Calculations on ScCeLi2Se4 in P2/m, #10 with DFT-HSE06 yield a computed band gap of 2.2 eV.
Calculations on MnYBa3S6 in R-3c, #167 with DFT-HSE06 yield a computed band gap of 0.1 eV.
Calculations on monoclinic titanium(II) oxide with r2SCAN+U yield a computed band gap of 0.1 eV.
Calculations on Fe3(H2)4(PO4)2 in P-1 with DFT-HSE06 yield a computed band gap of 2.3 eV.
With GW (G0W0@r2SCAN), we obtain for PtRb2As2 in Cmcm, #63 a computed band gap of 1.4 eV.
With DFT-HSE06, we obtain for Ag3Li4KF12 in Im-3, #204 a computed band gap of 0.1 eV.
With G0W0@HSE06, we obtain for ordered Ba0.6Sr0.4TiO3 in C2/m, #12 (structure relaxed at the r²SCAN level) a computed band gap of 3.6 eV. In experiments on Ba0.6Sr0.4TiO3 (alloy, Pm-3m), the optical gap is 3.1 eV (ceramic, UV-vis absorption).
With GW (G0W0@r2SCAN), we obtain for Cu3PSe3S in Cm, #8 a computed band gap of 1.0 eV.
Calculations on KCr2TiO8 in C2/m with DFT-HSE06 yield a computed band gap of 0.3 eV.
Calculations on Ce3NaCs4Se8 in R-3m, #166 with DFT-HSE06 yield a computed band gap of 1.5 eV.
Calculations on Pd2LuBa3O9 in P6_3/mmc, #194 with DFT-HSE06 yield a computed band gap of 0.1 eV.
Calculations on Pu2UCa3N6 in C2/m, #12 with DFT-HSE06 yield a computed band gap of 0.8 eV.
Calculations on a random solid solution of CuFe0.25Ga0.75S2 in I-42d, #122 with DFT-HSE06 yield a computed band gap of 1.6 eV.
Calculations on InZnAgTe3 in Cm, #8 with GW (G0W0@r2SCAN) yield a computed band gap of 1.2 eV.
With G0W0@HSE06, we obtain for zinc cobaltite in Fd-3m, #227 (geometry optimized at the r²SCAN+U level) a computed band gap of 4.0 eV. In experiments on ZnCo2O4 (Fd-3m), the band gap is 1.3 eV (film, x-ray photoemission and absorption with optical spectroscopy).
Calculations on RuMnCrSi in I-4m2, #119 with DFT-r2SCAN yield a computed band gap of 0.0 eV.